Calculated properties

zincblende BeTe; BLYP; a 5.751 Å [lab value: a = 5.626 Å (sphalerite, 298 K)]
CeB4 [P4/mbm]; optB86b-vdW; formation energy per atom -0.6 eV atom⁻¹
YGa2 [P6/mmm]; PBEsol; formation energy per atom -0.7 eV atom⁻¹ [lab value: formation enthalpy -204.3 kJ/mol (powder, high-temperature direct synthesis calorimetry)]
Tm2S3 [Ia-3], single point on the r2SCAN geometry; HSE06 (remark: 4f levels left out); computed minimum vertical gap between the valence and conduction bands 3.19 eV
ZrO2 [P42/nmc]; r2SCAN0; high-frequency dielectric constant 4.52 [lab value: electronic permittivity 4.9 (tetragonal, orientation average)]
andradite (Ca3Fe2Si3O12); vdW-DF-cx; G (polycrystalline average) 80.2 GPa; E_iso 203 GPa; isotropic Poisson ratio ν 0.268; second-order elastic constant C11 263 GPa; second-order elastic constant C12 87.5 GPa; second-order elastic constant C13 87.5 GPa [lab value: shear modulus 90 GPa (andradite garnet), C11 289 GPa (andradite, garnet, single crystal, 298 K, 96 mol% andradite), C12 92 GPa (andradite, garnet, single crystal, 298 K, 96 mol% andradite)]
CuCrO2 [R-3m]; PBEsol+U, on the crystal relaxed again in that, with a U of 2.8 eV on Cr (remark: the highest polar mode's); TO phonon frequency at Γ 690 cm⁻¹
BaEr2CuO5 [Pnma]; revPBE+D3 (remark: 4f levels left out); computed band gap 0.9 eV
Bi2I4O13 [P2_12_12_1]; r2SCAN+D4; formation energy per atom -0.7 eV atom⁻¹
Na2ZnGe2S6 [Cc]; rVV10; a 7.230 Å; unit-cell parameter b 12.479 Å; length of lattice vector c 11.583 Å; β angle 99.79 degrees
C [Fd-3m], single point on the r2SCAN geometry; HSE06; computed band gap 5.3 eV [lab value: band gap 5.33 eV (diamond, 298 K)]
AlTi4N3 MAX phase; r2SCAN+D4; second-order elastic constant C33 401 GPa; second-order elastic constant C44 174 GPa; second-order elastic constant C66 168 GPa
zircon-type NdVO4; r2SCAN, harmonic; NAC-corrected ω_max at Γ 955 cm⁻¹
monoclinic Ga2S3; revPBE+D3; volume per atom 21 Å3/atom [lab value: volume 21.34 Å³/atom (294 K, diffraction)]
Na2IrO3 [C2/m]; HSE06 (remark: without LO-TO splitting); highest-frequency Γ mode without LO–TO splitting 591 cm⁻¹
Li(H2SeO3)(HSeO3) [Pc]; PBE; computed minimum vertical gap between the valence and conduction bands 4.34 eV [lab value: optical gap 4.9 eV (single crystal, 298 K, approximate value, optical absorption edge)]
D024 HfPd3 [P6_3/mmc]; r2SCAN, corrected for spin-orbit coupling; formation energy per atom -0.9 eV atom⁻¹ [lab value: formation enthalpy -354 kJ/mol (powder, direct synthesis calorimetry)]
tetragonal TlS [I4/mcm]; r2SCAN-L; a 7.882 Å; length of lattice vector c 6.945 Å [lab value: a = 7.77, c = 6.79 Å (TlSe type, polycrystal, X-ray diffraction)]
K3GdF6 [P2_1/c]; r2SCAN (remark: with HSE06's ε∞); NAC-corrected ω_max at Γ 459 cm⁻¹
orthorhombic PdS2; r2SCANh; computed band gap 1.1 eV [lab value: band gap 0.8 eV (powder, upper end of quoted experimental range 0.7-0.8 eV)]
Sb2O5 [C2/c]; r2SCAN+D4; volume per atom 11 Å3/atom [lab value: volume 11.37 Å³/atom (diffraction)]
Y3Ga5O12 [Ia-3d]; revPBE; bulk modulus B 144 GPa [lab value: bulk modulus 175 GPa (garnet, single crystal, from measured elastic constants, Brillouin scattering)]
defect chalcopyrite CdGa2S4 [I-4]; LAK; formation energy per atom -0.9 eV atom⁻¹
BiTeI [P3m1]; HSE06, corrected for spin-orbit coupling; computed band gap 0.7 eV [lab value: optical gap 0.46 eV (E parallel to c, possibly direct transition)]
LaNi [Cmcm]; BEEF-vdW, with its ensemble's spread; formation energy per atom -0.4 eV atom⁻¹ [lab value: formation enthalpy -49.6 kJ/mol (298 K, high temperature calorimetry)]
CoB [Pnma]; HSE06; net magnetic moment μ 0.0 μ_B/atom
pyrite-type SiP2; LAK; volume per atom 16 Å3/atom [lab value: volume 15.36 Å³/atom (diffraction)]
B2 TiCo [Pm-3m]; r2SCAN+rVV10; a 2.979 Å [lab value: a = 3 Å (cP2)]
NbSe3 [P2_1/m]; optB86b-vdW; G (polycrystalline average) 25.7 GPa; E_iso 64.8 GPa; isotropic Poisson ratio ν 0.262; second-order elastic constant C11 55.3 GPa; second-order elastic constant C12 19.1 GPa; second-order elastic constant C13 28.3 GPa [lab value: Young's modulus 250 GPa (298 K, along chain axis, vibrating reed)]
cubic perovskite LiBaF3; PBE+D3 (remark: of the electrons alone, at long wavelengths); real part of the refractive index 1.62; optical birefringence 0.000 [lab value: refractive index 1.544 (at 632.8 nm)]
half-Heusler TiCoSb; optB88-vdW; speed of sound for longitudinal waves 5.67 km/s; transverse sound velocity 3.14 km/s; Debye temperature 404 K [lab value: longitudinal speed of sound 5.691 km/s (half-Heusler, ceramic), transverse speed of sound 3.237 km/s, Debye temperature 416 K (polycrystal, from elastic constants, from speeds of sound)]
Li2SO4·H2O [P21], on the r2SCAN structure; G0W0@r2SCAN; computed minimum vertical gap between the valence and conduction bands 9.76 eV